First-principles data

At the DFT-HSE06 level, TlLaMo2O8 [I-4] shows a calculated E_gap of 3.34 eV.

At the DFT-r2SCAN level, potassium aluminum tungstate [R-3m, #166] shows a magnetic moment per atom of 0.00 Bohr magnetons per atom.

According to DFT-HSE06, AlVP4O14 [P21/c, #14] has a calculated E_gap of 2.69 eV.

According to DFT-HSE06, CsZnP [P63/mmc] has a calculated E_gap of 1.11 eV.

According to DFT-r2SCAN, Bi7La8IO32 [P1, #1] has a shear modulus of 46 GPa and an elastic modulus of 122 GPa.

According to DFT-r2SCAN, Cu2BaSi [P63/mmc, #194] has an atomic volume of 21.2 Å^3/atom.

At the PET-OMat corrected by r2SCAN+U, by classical dynamics level, Ba2Fe2O5 [Imma] (element: O, temperature: 1200, vacancies: 2) shows a log₁₀ D*(O) (value or upper bound, 1200 K, 2% O vacancies, MD with a DFT-corrected MLIP) of -5.60 cm²/s, a logarithm of the oxygen ion conductivity (or its upper limit) at 1200 K with 2% vacancies on the oxygen sublattice of 0.00 log₁₀ of S/cm and an Arrhenius barrier E_act for O diffusion at a vacancy fraction of 2% on O sites, by MD with a DFT-corrected force field of 0.46 eV.

According to DFT-r2SCAN, Nb4ScGe3 [I4/mcm, #140] has an atomic volume of 16.9 Å^3/atom.

At the r2SCAN+rVV10 level, Na4TeO5 [P-1, #2] shows an atomic volume of 11.9 Å^3/atom. Measurements on Na4TeO5 (P-1) find a volume of 11.88 Å³/atom (diffraction).

At the G₀W₀@r2SCAN (with r2SCAN's spin-orbit coupling added) level, Sn3AgK3Se8 [P4/nbm, #125] shows a calculated Eg^dir (G0W0+SOC) of 2.34 eV and a calculated G0W0+SOC direct–fundamental gap difference of 0.01 eV.

According to r2SCAN+rVV10, Nd4PoTe5 [Pmc21, #26] has a crystal density of 7.19 g/cm³ and an E_hull (compound itself excluded from the hull) of 4 meV per atom.

According to DFT-r2SCAN, YTiNb2S6 [P6322] has a shear modulus of 54 GPa and an elastic modulus of 133 GPa.

According to a search for hops corrected in HSE06 (with a learned potential, which alone relaxed some or all structures), silicon carbide [Pmc21, #26] (ion: Cu, by: interstitial, directions: 1) (remark: here with no correction for the supercell's size) has a lowest barrier to long-range interstitial Cu migration with the HSE06 hybrid functional of 3.62 eV.

According to r2SCAN+rVV10, the (101) surface of chalcopyrite ZnSnAs2 [I-42d] has a surface energy of 0.80 J/m^2.

At the DFT-HSE06 level, Mg4BiSe2I [I-4, #82] shows a calculated smallest direct gap of 2.01 eV.

At the DFT-r2SCAN level, Co7CrAs24 [R-3, #148] shows a crystal density of 6.67 g/cm³, an E_hull (compound itself excluded from the hull) of 13 meV per atom, an E_coh per atom of 3.56 eV/atom and a DOS at EF of 0.01 per eV per atom.

According to DFT-r2SCAN, the (3 3 1) ZrOs2Si surface [Fm-3m, #225] has a surface energy of 2.44 J/m^2.

At the vdW-DF-cx level, IrRhRb3I9 [P-6m2, #187] shows a crystal density of 5.31 g/cm³ and an E_hull (compound itself excluded from the hull) of 24 meV per atom.

At the r2SCAN+rVV10 level, beta-gallium(II) sulfide [P63/mmc, #194] shows an interlayer sliding barrier of 1.35 meV/Å^2 and an interlayer sliding barrier (at the harder gap if there are two) of 1.35 meV/Å^2.

At the r2SCAN+rVV10 level, the (0 0 1) InBrCl2 surface [C2/m, #12] shows a semi-local DFT ionization potential (IP) of 7.92 eV and an electron affinity at the semilocal level of 4.34 eV.

At the DFT-r2SCAN level, CALGO [I4mm, #107] shows a crystal density of 6.02 g/cm³, an E_hull (compound itself excluded from the hull) of 5 meV per atom and an E_coh per atom of 6.48 eV/atom.

According to DFT-r2SCAN, ZnCu5Pt4 [P4/m, #83] has a bulk modulus of 201 GPa.

At the r2SCAN+rVV10 level, ZnH2O [Cmc21, #36] shows a calculated E_gap of 3.19 eV.

At the DFT-r2SCAN level, AlZr3N [Cmcm, #63] shows an atomic volume of 17.5 Å^3/atom.